Within rVV10, ordered In<sub>0.5</sub>Ga<sub>0.5</sub>S<sub>0.75</sub>Se<sub>0.25</sub> (space group Cm) (+3% (100) biaxial strain) is found to have a mean atomic volume of 26.7 A^3/atom.
ordered Hg<sub>0.8</sub>Zn<sub>0.2</sub>S (space group I-4m2) (under uniaxial strain of -0.5% in the [100] direction) was studied in vdW-DF-cx, where its mean atomic volume equals 24.0 A^3/atom.
Within HSE, AuGaSe2 (space group R-3m) is found to have a mean atomic volume of 23.8 A^3/atom.
Within GGA-PBEsol, ordered Sn<sub>0.625</sub>Si<sub>0.375</sub> (space group Amm2) is found to have a mean atomic volume of 28.7 A^3/atom.
tungsten aluminum silicide (W<sub>6</sub>AlSi) (space group Pm-3) was studied in GGA-PBEsol, where its mean atomic volume equals 14.9 A^3/atom.
Cs<sub>2</sub>ZnGeCl<sub>6</sub> (space group Fm-3m) was studied in optB86b-vdW+U, where its mean atomic volume equals 26.7 A^3/atom.
ordered Mg<sub>0.5</sub>Zn<sub>0.5</sub>Hf<sub>2</sub> (space group P4/mmm) was studied in vdW-DF2, where its mean atomic volume equals 22.1 A^3/atom.
Within PET-OMAD-S (machine-learned potential), the Hf-Ti-Li compound HfTiLi (space group P4/nmm) is found to have a mean atomic volume of 18.6 A^3/atom.
Within r²SCAN, Lu3AgO6 (space group P-1) is found to have a mean atomic volume of 12.8 A^3/atom.
Within HSE, the Zr-Hg compound Zr<sub>5</sub>Hg (space group P4/mmm) is found to have a mean atomic volume of 22.8 A^3/atom.
As measured, ScVO4 (I41/amd) has a volume of 11.79 Å³/atom (296 K, diffraction). Within r²SCAN, scheelite-type scandium vanadate is found to have a mean atomic volume of 10.4 A^3/atom.
Within r²SCAN, Cs2Al2P2S (space group C2/m) is found to have a mean atomic volume of 28.0 A^3/atom.
the Sc-Nb-Co compound ScNbCo<sub>4</sub> (space group F-43m) was studied in r²SCAN+rVV10, where its mean atomic volume equals 12.5 A^3/atom.
Y3GaO6 (space group R3) was studied in r²SCAN, where its mean atomic volume equals 13.1 A^3/atom.
As measured, NaYO2 (C2/c) has a volume of 13.62 Å³/atom (diffraction). sodium yttrium oxide (space group R3m) was studied in PET-OMAD-S (machine-learned potential), where its mean atomic volume equals 14.2 A^3/atom.
PdPtSb2 (space group P-3m1) was studied in MACE-MPA-0 (machine-learned potential), where its mean atomic volume equals 21.3 A^3/atom.